First-principles data

PBEsol run on trigonal ordered Ga0.5Al0.5N [P3m1], P3m1-ordered, unlike-pair fraction 50% finished: ΔE relative to the P3m1 ordered structure (25% unlike pairs) = 1.528 meV/atom
r2SCAN run on BaNb2O6 [Pmma], +1.2% biaxial strain in the (001) plane finished: maximum first-shell Ba–neighbour separation r_max = 2.882 Å, lattice strain Δd/d0 of the (001) planes = -0.834 %
r2SCAN run on monoclinic Pt2Ni3Al5 [P2/m] finished: average volume per atom = 12.8 Å^3/atom
PBEsol run on CdCrSi4O10 [P4/ncc], on the lattice of MgCrSi4O10 finished: net magnetic moment μ = 0.25 μB per atom
r2SCAN run on cubic VAg3 [Pm-3m] finished: average volume per atom = 17.3 Å^3/atom
HSE06 run on monoclinic SnBi4S7 [Cm] finished: calculated smallest direct gap = 0.867 eV
PET-OMat-S (machine-learned potential) run on hexagonal TaMoSi [P-62m] finished: average volume per atom = 15.4 Å^3/atom
PBEsol run on triclinic CuAgP2O4 [P1] (remark: doubtful) finished: hole effective mass (harmonic mean over directions) = 2.592 m_e
PBEsol+D3(BJ) run on hexagonal SrAg2Sn3 [P6/mmm] finished: E_form = -0.29 eV per atom
PBEsol run on tetragonal HfPd8 [I4/mmm], +3% [001] uniaxial strain finished: average volume per atom = 15.1 Å^3/atom
PBEsol run on monoclinic Rb2Ge2Se5 [P2_1/c], lattice fixed to that of K2Ge2Se5 finished: calculated smallest direct gap = 1.880 eV
PET-OMat-S (machine-learned potential) run on tetragonal ordered GeSe0.5Te0.5 [P4/mmm] finished: B0 = 53 GPa; vs measured: GeSe0.5Te0.5 (alloy, R3m): bulk modulus 43 GPa (synchrotron powder XRD in a diamond anvil cell)
PBEsol run on RbZn4As3 [P4/mmm] (remark: without LO-TO splitting) finished: highest phonon wavenumber at q = 0 (without LO–TO splitting) = 226 cm-1
SCAN run on tetragonal Mn2RuGa [P4/mmm] finished: DOS near EF (about ±0.4 eV) = 0.505 states/eV per atom, maximum site-projected spin moment = 3.618 μ_B
M06-SX run on trigonal TiPt2S5Se [P3m1], +2% biaxial strain in (0001), no Poisson relaxation finished: calculated E_gap = 1.05 eV
r2SCAN run on Ge3SnSeTe3 [R3m] finished: crystal density = 5.890 g/cm3, average nearest-neighbor distance = 2.819 Å, cell parameter a = 4.194 Å, lattice constant c = 44.33 Å, mean distance between the germanium site and the 6 closest atoms = 3.041 Å
PBEsol run on tetragonal CrAl4 [I4/m], spins antiparallel between neighbouring (001) planes finished: crystal density = 3.718 g/cm3, average nearest-neighbor distance = 2.624 Å
HSE12 run on Zr3AlO [Cmcm] finished: DOS near EF (about ±0.2 eV) = 0.383 states/eV per atom
HISS run on La5Ga4 [C2/m], on the lattice of La5Si4 finished: calculated E_gap = 0.00 eV
PET-OMAD-S (machine-learned potential) run on rhombohedral In4BSb2As3 [R3m] finished: lowest q = 0 optical phonon frequency ν_opt (minus sign if imaginary) = 27.37 cm-1
PBEsol run on monoclinic ordered In0.6Ga0.4Sb [C2/m] finished: DOS near EF (about ±0.2 eV) = 0.573 states/eV per atom
HSE06 run on orthorhombic InS [Pnnm] finished: cell parameter a = 4.896 Å, b-axis length = 10.55 Å, lattice constant c = 3.952 Å, crystal density = 4.779 g/cm3, average nearest-neighbor distance = 2.517 Å, shortest bond length from In to its first coordination sphere = 2.517 Å; vs measured: a = 4.451, b = 10.65, c = 3.946 Å (orthorhombic, single crystal, 275 K, single-crystal X-ray diffraction, on the paper's own axes), density 5.2 g/cm³ (orthorhombic, 298 K)
PBEsol run on VAg2 [Immm] (remark: not the ground state; doubtful) finished: B0 = 153 GPa
MACE-MPA-0 (machine-learned potential) run on In4Si3GeO14 [R-3m] finished: average volume per atom = 10.1 Å^3/atom
rev-vdW-DF2 run on monoclinic NbZrSe2Te2 [Cm] finished: DOS near EF (about ±0.2 eV) = 0.557 states/eV per atom
SOGGA run on Kr [P63/mmc] finished: calculated E_gap = 7.23 eV; vs measured: Kr (Fm-3m): band gap 11.6 eV (exciton series limit in absorption and reflection)
HSE06 run on tetragonal Ni3GeTe4 [I-42m] finished: E_form = -0.08 eV per atom
r2SCAN run on orthorhombic LaTiO3 [Pnma], +0.8% [001] uniaxial strain finished: cell parameter a = 5.588 Å, b-axis length = 7.876 Å, lattice constant c = 5.606 Å, crystal density = 6.320 g/cm3, average nearest-neighbor distance = 2.103 Å, shortest bond length from O to its first coordination sphere = 2.004 Å; vs measured: LaTiO3 (orthorhombic perovskite, Pnma): a = 5.633, b = 5.617, c = 7.915 Å (300 K, Pbnm setting, x-ray diffraction, on the paper's own axes)
r2SCAN run on orthorhombic Zr4C2NO [Imma] finished: E_form = -1.79 eV per atom
MS-B86bl run on tetragonal Ba3ZnN2O [P4/mmm] finished: average volume per atom = 22.5 Å^3/atom
PBEsol+D3 run on rhombohedral SnPTe3 [R-3] finished: calculated E_gap = 0.00 eV
HSE06 run on monoclinic Bi2Si2O7 [C2/m], -0.5% (001) biaxial strain finished: calculated smallest direct gap = 3.627 eV, hole effective mass (harmonic mean over directions) = 0.868 m_e, total energy per atom referenced to zero strain = 0.465 meV/atom, average in-plane stress (σxx + σyy)/2 (tensile > 0) = -0.857 GPa